Simulation summary

Crystal & Space group & Case & Method & Theoretical VBM–CBM gap [eV] & experiment \\
\hline
K2ScH5 & P4/mmm & - & HSE & 3.68 & - \\
MnFe$_{7}$ & I4/mmm & - & r²SCAN & 0.00 & - \\
TaMo3Te8 & Imm2 & - & rev-vdW-DF2 & 0.00 & - \\
C$_{5}$H$_{5}$NTe$_{3}$ & P-1 & - & LAK & 0.50 & - \\
caesium bismuth telluride & C2/m & +1% (100) biaxial strain & HSEsol & 0.79 & unstrained CsBi4Te6 (C2/m): band gap = 0.08 eV (approximate) \\
TeSe$_{3}$O$_{8}$ & Pm & - & rev-vdW-DF2 & 3.30 & - \\
Na$_{2}$AgPS$_{4}$ & I-4 & - & vdW-DF3-opt2 & 1.64 & - \\
beta-germanium disulphide & P2$_{1}$/c & - & r2SCANh+SOC & 3.41 & GeS2 (phase not stated): band gap = 3.4 eV \\
TiNiGe & P-62m & at 5 GPa & GGA-PBEsol & 0.00 & - \\
V5W2 & R-3m & - & optB88-vdW & 0.00 & - \\
argentic fluoride & Immm & +4.5% (010) biaxial strain & PBEsol+D3(BJ) & 0.00 & unstrained AgF2 (alpha-AgF2, Pbca): band gap = 2.2 eV (ceramic, spectroscopic ellipsometry) \\
PbCa$_{3}$S$_{4}$ & Cmmm & - & LDA & 2.13 & - \\
Mo$_{4}$N$_{3}$ & C2/m & - & HISS & 0.00 & - \\
calcium selenite & P2$_{1}$/c & +0.75% (010) biaxial strain & r2SCANh & 5.55 & - \\
KAuCdS$_{2}$ & P2/c & in the unit cell of KAuCdSe$_{2}$ & r2SCAN+rVV10 & 2.23 & - \\
ScAlSi$_{2}$ & P-3m1 & - & r²SCAN & 0.00 & - \\
VAu4 & C2/m & -0.8% biaxial strain in the (001) plane & HSE & 0.00 & - \\
MgScRhPt & F-43m & - & HSE12s & 0.00 & - \\
La2FePdGe4 & Amm2 & spins ferromagnetic & LDA (VWN) & 0.00 & - \\
YAuO$_{2}$ & P6$_{3}$/mmc & -1.5% uniaxial deformation along [11-20] & SCAN & 2.76 & - \\
SbO2IF8 & P21/c & at 2 GPa & HSE06+D3(BJ) & 4.97 & - \\
Zn$_{2}$Si$_{2}$As$_{3}$Sb & C2 & - & HSE & 1.40 & - \\
HfTiNbSn & P4mm & +1.6% biaxial strain in the (001) plane, other dimensions held & HSE & 0.00 & - \\
Cd$_{5}$Zn$_{2}$Se$_{2}$Te$_{5}$ & R3m & +2.4% uniaxial deformation along [0001] & HSE & 0.93 & - \\